Calculated properties

| Formula | Space group | Case | Functional | Result | experimental value |
|---|---|---|---|---|---|
| PdTaNbS₆ | #8 | +1.5% uniaxial strain parallel to [010] | PBE+D3(BJ) | a 11.51 angstrom; cell parameter along the b axis 3.288 angstrom; c-axis length 9.796 angstrom; calculated density 5.646 g/cc; average distance from each atom to its closest neighbor 2.401 angstrom; d_min(Ta–first shell) 2.481 angstrom | - |
| Sn₃Ge₃Si₂ | #156 | at a pressure of 1.5 GPa | PBE | a 4.181 angstrom; c-axis length 14.02 angstrom; calculated density 4.931 g/cc; average distance from each atom to its closest neighbor 2.538 angstrom; d_min(Sn–first shell) 2.604 angstrom; largest Sn–ligand distance in the first coordination shell 2.804 angstrom | - |
| Ga₆AlInP₈ | #6 | +0.8% uniaxial strain parallel to [010] | PBE | a 6.791 angstrom; cell parameter along the b axis 3.965 angstrom; c-axis length 13.04 angstrom; calculated density 3.882 g/cc; average distance from each atom to its closest neighbor 2.389 angstrom; d_min(In–first shell) 2.509 angstrom | - |
| WMo3S8 | Imm2 | - | PBE+D3(BJ) | a 3.150 angstrom; cell parameter along the b axis 24.16 angstrom; c-axis length 5.456 angstrom; calculated density 5.823 g/cc; average distance from each atom to its closest neighbor 2.400 angstrom | - |
| CoCuAl₂ | #99 | - | PBEsol | a 3.111 angstrom; c-axis length 5.209 angstrom; calculated density 5.812 g/cc; average distance from each atom to its closest neighbor 2.444 angstrom | - |
| ZnGaPS | #160 | -1% (0001) biaxial strain | PBEsol | a 3.780 angstrom; c-axis length 18.84 angstrom; calculated density 4.233 g/cc; average distance from each atom to its closest neighbor 2.323 angstrom; d_min(S–first shell) 2.338 angstrom; largest S–ligand distance in the first coordination shell 2.342 angstrom | - |
| KIn₂Ga | #216 | - | PBEsol | a 7.400 angstrom; calculated density 5.548 g/cc; average distance from each atom to its closest neighbor 3.204 angstrom | - |
| wurtzite MgTe | - | at a pressure of 2 GPa | PBEsol | a 4.484 angstrom; c-axis length 7.284 angstrom; calculated density 3.977 g/cc; average distance from each atom to its closest neighbor 2.740 angstrom; d_min(Mg–first shell) 2.740 angstrom; largest Mg–ligand distance in the first coordination shell 2.745 angstrom | MgTe (wurtzite, P63mc) at ambient pressure: a = 4.52, c = 7.33 Å, density = 3.85 g/cm³ |
| InGa₂AlP₄ | #115 | - | PBEsol | a 3.921 angstrom; c-axis length 11.15 angstrom; calculated density 3.924 g/cc; average distance from each atom to its closest neighbor 2.387 angstrom | - |
| NaScHf2O6 | Pmm2 | at 3 GPa | PBEsol | a 3.950 angstrom; cell parameter along the b axis 8.100 angstrom; c-axis length 4.098 angstrom; calculated density 6.596 g/cc; average distance from each atom to its closest neighbor 2.062 angstrom; largest Hf–ligand distance in the first coordination shell 2.139 angstrom | - |
| AlB₂N₃ | #12 | at a pressure of 0.5 GPa | r2SCAN+rVV10 | a 13.42 angstrom; cell parameter along the b axis 2.650 angstrom; c-axis length 8.284 angstrom; calculated density 2.467 g/cc; average distance from each atom to its closest neighbor 1.492 angstrom; d_min(N–first shell) 1.418 angstrom | - |
| Ba₂LaNbO₆ | #12 | +1% (001) biaxial strain | PBEsol | a 10.58 angstrom; cell parameter along the b axis 6.115 angstrom; c-axis length 6.128 angstrom; calculated density 6.216 g/cc; average distance from each atom to its closest neighbor 2.175 angstrom; d_min(Ba–first shell) 2.674 angstrom | - |
| MgZn₆O₇ | #44 | - | PBE | a 3.275 angstrom; cell parameter along the b axis 22.89 angstrom; c-axis length 4.615 angstrom; calculated density 5.073 g/cc; average distance from each atom to its closest neighbor 1.998 angstrom | - |
| zinc-blende BP | F-43m | -3% uniaxial strain along [111] | PBEsol | a 4.486 angstrom; calculated density 3.076 g/cc; average distance from each atom to its closest neighbor 1.918 angstrom; d_min(P–first shell) 1.918 angstrom; largest P–ligand distance in the first coordination shell 1.951 angstrom; average transverse strain 0.317 % | unstrained BP (cubic, F-43m): a = 4.53 Å; unstrained BP (sphalerite, F-43m): density = 2.9 g/cm³ (low-temperature form) |
| AlTaO₄ | #60 | -0.8% (010) biaxial strain | PBEsol | a 4.436 angstrom; cell parameter along the b axis 11.37 angstrom; c-axis length 4.725 angstrom; calculated density 7.581 g/cc; average distance from each atom to its closest neighbor 1.881 angstrom; d_min(Al–first shell) 1.865 angstrom | AlTaO4 (Pbcn): a = 4.473, b = 11.308, c = 4.775 Å (diffraction, on the paper's own axes); unstrained AlTaO4 (alumotantite, Pbcn): density = 7.47 g/cm³ |
| V₂Cu₂Al₃Ge₅ | #63 | - | PBE | a 5.374 angstrom; cell parameter along the b axis 12.95 angstrom; c-axis length 11.12 angstrom | - |
| Ba₂TiSnO₆ | #123 | - | PBE | a 4.119 angstrom; c-axis length 8.197 angstrom; calculated density 6.414 g/cc; average distance from each atom to its closest neighbor 2.192 angstrom; d_min(Ti–first shell) 1.969 angstrom; largest Ti–ligand distance in the first coordination shell 2.060 angstrom | - |
| Sn₂S₃Se | #46 | +2% (001) biaxial strain | PBEsol | a 7.626 angstrom; cell parameter along the b axis 10.66 angstrom; c-axis length 7.286 angstrom; calculated density 4.626 g/cc; average distance from each atom to its closest neighbor 2.602 angstrom; d_min(Sn–first shell) 2.570 angstrom | - |
| Al₂NP | #160 | +0.75% (0001) biaxial strain | PBE | a 3.509 angstrom; c-axis length 17.43 angstrom; calculated density 2.652 g/cc; average distance from each atom to its closest neighbor 2.046 angstrom; d_min(N–first shell) 1.913 angstrom; largest N–ligand distance in the first coordination shell 2.092 angstrom | - |
| YSc₅N₆ | #10 | - | PBEsol | a 5.559 angstrom; cell parameter along the b axis 3.208 angstrom; c-axis length 7.856 angstrom; calculated density 4.715 g/cc; average distance from each atom to its closest neighbor 2.237 angstrom; ∠(a, c) of the conventional cell 90.02 ° | - |
| HfZrGe₂O₈ | #82 | +2% (001) biaxial strain | PBE | a 4.997 angstrom; c-axis length 10.47 angstrom; calculated density 6.896 g/cc; average distance from each atom to its closest neighbor 1.873 angstrom; d_min(Zr–first shell) 2.190 angstrom; largest Zr–ligand distance in the first coordination shell 2.280 angstrom | - |
| PtSeTe | #156 | -2.4% uniaxial strain parallel to [112̄0] | PBEsol | a 3.914 angstrom; c-axis length 4.996 angstrom; calculated density 10.23 g/cc; average distance from each atom to its closest neighbor 2.586 angstrom; d_min(Te–first shell) 2.636 angstrom; largest Te–ligand distance in the first coordination shell 2.650 angstrom | - |
| Sn₂Ge₂Se₃Te | #6 | +0.8% uniaxial strain parallel to [010] | rev-vdW-DF2 | a 4.613 angstrom; cell parameter along the b axis 4.119 angstrom; c-axis length 11.36 angstrom; calculated density 5.750 g/cc; average distance from each atom to its closest neighbor 2.709 angstrom; d_min(Sn–first shell) 2.793 angstrom | - |
| LaCrO3 | R-3c | -0.75% uniaxial strain along [0001] | PBEsol | a 5.490 angstrom; c-axis length 13.02 angstrom; calculated density 7.003 g/cc; average distance from each atom to its closest neighbor 2.042 angstrom; d_min(La–first shell) 2.417 angstrom; largest La–ligand distance in the first coordination shell 2.707 angstrom | unstrained LaCrO3 (R-3c): a = 5.53, c = 13.354 Å (diffraction); unstrained LaCrO3 (perovskite, Pnma): density = 6.74 g/cm³ |